Calculated properties

In3 Mg5 (Fmmm) was studied in r²SCAN+rVV10, where its shear modulus μ equals 23 GPa and its Young's modulus E equals 59 GPa.
wurtzite InSb (P6₃mc) was studied in r²SCAN+rVV10, where its shear modulus μ equals 22 GPa and its Young's modulus E equals 57 GPa. As measured, InSb (F-43m) has a shear modulus of 22.1 GPa (isotropic average of measured elastic constants). As measured, InSb (zincblende, F-43m) has a Young's modulus of 61.9 GPa (isotropic polycrystal average).
Within r²SCAN+rVV10, As1 Lu2 Te1 (R-3m) is found to have a shear modulus μ of 52 GPa and a Young's modulus E of 128 GPa.
Within r²SCAN+U, Mg4VO5 (C2/m) is found to have a shear modulus μ of 129 GPa and a Young's modulus E of 310 GPa.
Within GGA-PBEsol, Cr7 Zr6 (R-3m) is found to have a shear modulus μ of 36 GPa and a Young's modulus E of 101 GPa.
Within r²SCAN, Dy2 Ni3 Si5 (Ibam) is found to have a shear modulus μ of 85 GPa and a Young's modulus E of 214 GPa.
Within r²SCAN, Al8 B16 Bi7 Mo1 O48 (C2) is found to have a shear modulus μ of 20 GPa and a Young's modulus E of 50 GPa.
Within LDA, D88 Zr₅Si₃ is found to have a shear modulus μ of 90 GPa and a Young's modulus E of 223 GPa. Experiment gives it a Young's modulus of 220 GPa.
Within r²SCAN, Ge1 Sn1 Te2 (Pm) is found to have a shear modulus μ of 20 GPa and a Young's modulus E of 48 GPa.
Within r²SCAN+rVV10, Cs2 F4 Mg1 (I4/mmm) is found to have a shear modulus μ of 20 GPa and a Young's modulus E of 53 GPa.
Within r²SCAN+rVV10, Ca1 Cu1 Pt1 (Pnma) is found to have a shear modulus μ of 34 GPa and a Young's modulus E of 92 GPa.
6H-LiBa₃Ir₂O₉ was studied in GGA-PBEsol, where its shear modulus μ equals 36 GPa and its Young's modulus E equals 96 GPa.